Computed values

At the GGA-PBEsol level, costibite CoSbS (Pmn2_1) shows a volume per atom of 16.4 Å³/atom. In the lab, CoSbS (Pmn21) shows a volume of 17.15 Å³/atom (diffraction).
According to GGA-PBEsol, InAlN2 (P3m1) has a volume per atom of 12.9 Å³/atom.
According to Stillinger-Weber (force field), Zn2TeSe (P-4m2) has a volume per atom of 25.6 Å³/atom.
According to r²SCAN, HfThSi2O8 (I-4m2) has a volume per atom of 12.1 Å³/atom.
At the PW91 level, M'-YTaO4 (P2/c) shows a volume per atom of 12.5 Å³/atom. Measurements on it find a volume of 12.22 Å³/atom (diffraction).
According to r²SCAN, Sr2PdO3 (Immm) has a volume per atom of 15.1 Å³/atom. Experiment gives Sr2PdO3 (Immm) a volume of 15.05 Å³/atom (diffraction).
At the r²SCAN level, Sn3Ge5Si4C4 (Cm) shows a volume per atom of 16.6 Å³/atom.
According to WC, K2ClI (R-3m) has a volume per atom of 36.6 Å³/atom.
At the GGA-PBE level, inverse perovskite Sc3InC shows a volume per atom of 18.9 Å³/atom.
At the PET-OMat-S (machine-learned potential) level, Sc2Hf5ZrN2 (Amm2) shows a volume per atom of 18.6 Å³/atom.
According to BLYP+D3, SnSSe (P3m1) has a volume per atom of 26.3 Å³/atom.
At the GGA-PBEsol level, La3Y3TaNbO14 (P1) shows a volume per atom of 13.7 Å³/atom.